Simulation summary

formula, symmetry, system, method, average volume per atom [Å³ per atom], observed
Hf2N2S, P-3m1, -, PBE, 14, -
CrRuP4, P2/m, -, r2SCAN+rVV10, 15, -
Na2LiGe, F-43m, -, r²SCAN, 21, -
LaPtPb, P-62m, -, PBE, 25, -
Mg5Rh2Pt, P4/mmm, -, r²SCAN, 17, -
laitakarite (Bi4Se3), -, -, PBE, 32, volume 30.08 Å³/atom (diffraction)
CaCoH5, Immm, -, PBE, 8, -
CsSrOsO4, P4/nmm, -, r²SCAN, 16, -
LiNbSe2, P6_3/mmc, -, HSEsol, 17, -
Mo2SiS, Imm2, no spin, PBE, 15, -
PdIn2S4, I4/m, -, r2SCAN+rVV10, 23, -
o-phosphorus pentoxide, Fdd2, -, PBE, 14, volume 12.45 Å³/atom (diffraction)
Ag5Zn2Fe3O10, C2/m, -, r²SCAN, 12, -
Ca2Pt2In, Immm, -, r²SCAN, 23, -
Zr5PtP, Cc, -, r²SCAN, 21, -
NaAg2LuF8, I422, -, r²SCAN, 13, -
La2Rh5B4, Fmmm, -, PBE, 14, volume 14.17 Å³/atom (diffraction)
CmB6, Pm-3m, -, PBE, 10, -
strontium bromide iodide, Pnma, -, HSE06+D3, 32, -
Na3Al7P8, P3m1, -, r2SCAN+rVV10, 21, -
RbCu2F6, I4_1/amd, -, r2SCAN+rVV10, 14, -
YSbF8, P2/m, -, PBE, 23, -
Li2CdSnS4, Pmn2_1, -, r²SCAN, 23, "volume 22.48 Å³/atom (296 K, diffraction)"
VMnNi2Sb2, I-42d, -, r2SCAN+rVV10, 17, -